Simulation summary

Compound; Space group; Case; Functional; Result; measured
Ge3 N8 Sn3; R-3m; -; DFT-PBEsol; volume 11.6 Å³ per atom; -
HfC; P3m1; -; DFT (LDA); calculated band gap 0.57 eV; -
Mo3 S8 Ta1; Imm2; [001] axis strained uniaxially by -0.5%; PBE+D3(BJ); "energy relative to the unstrained cell 0.325 meV/atom; uniaxial stress, positive in tension -1.042 GPa"; -
O5 Sb1 Ta1; Amm2; -; SevenNet-l3i5 (machine-learned potential); energy relative to the Cmcm order 31.46 meV/atom; -
Ga2 N5 Sc3; C2/m; -2.25% (001) biaxial strain; DFT-PBEsol; electron effective mass 0.41 electron masses; -
N1 Te1 Ti2; Pmm2; constrained to the Hf2NTe lattice; DFT (LDA); magnetic moment 0.00 μB per atom; -
potassium manganese fluoride; P4/mmm; constrained to the KFeF3 lattice; HSEsol; largest spin moment on one atom 4.615 μB; unstrained KMnF3 (Pnma): ordered moment = 4.8 μB (for Mn, 10 K, neutron powder diffraction)
Y2Ni8GaAl; Cmmm; -; DFT-PBEsol; lowest optical phonon at the zone centre (negative if imaginary) 95.76 cm⁻¹; -
Cu1 Pt1 Sn2; Pnnm; +3% (001) biaxial strain; PET-OMAD-S (machine-learned potential); volume 19.7 Å³ per atom; -
Al8 Ta1 Ti2 W1; Imm2; [100] axis strained uniaxially by -0.75%; PET-OMat-S (machine-learned potential); volume 15.7 Å³ per atom; -
vanadium pentasulfide; P2/m; at 1.5 GPa; DFT (LDA); magnetic moment 0.10 μB per atom; -
Zr2Ti2CoPt; C2/m; +2% biaxial strain in the (100) plane; PET-OMat-S (machine-learned potential); volume 17.5 Å³ per atom; -
tin monoxide; -; sheet; MS2; electron affinity 2.56 eV; -
Ti3Co3Ge2Si; P-6; -; r²SCAN+rVV10; density of states within about 0.2 eV of the Fermi level 0.697 states/eV per atom; -
alpha-quartz GeO2; P3221; -0.75% biaxial strain in the (11-20) plane; DFT-PBE; volume 14.2 Å³ per atom; unstrained GeO2 (P3121): volume = 13.54 Å³/atom (298 K, diffraction)
tetragonal Pt3Al; P4/mbm; -; DFT-PBEsol; volume 14.5 Å³ per atom; -